According to SevenNet-l3i5+D3(BJ) (machine-learned potential), CsCl-type CsAu (Pm-3m) (-1.2% uniaxial strain along [001]) (remark: without LO-TO splitting) has a highest Γ-point phonon frequency of 60 cm⁻¹.

According to rVV10, α-molybdenum(IV) telluride (+2% biaxial strain in the (0001) plane) (remark: without LO-TO splitting) has a highest Γ-point phonon frequency of 267 cm⁻¹. As measured, unstrained MoTe2 (P63/mmc) has a highest zone-centre phonon of 290 cm⁻¹ (micro-Raman).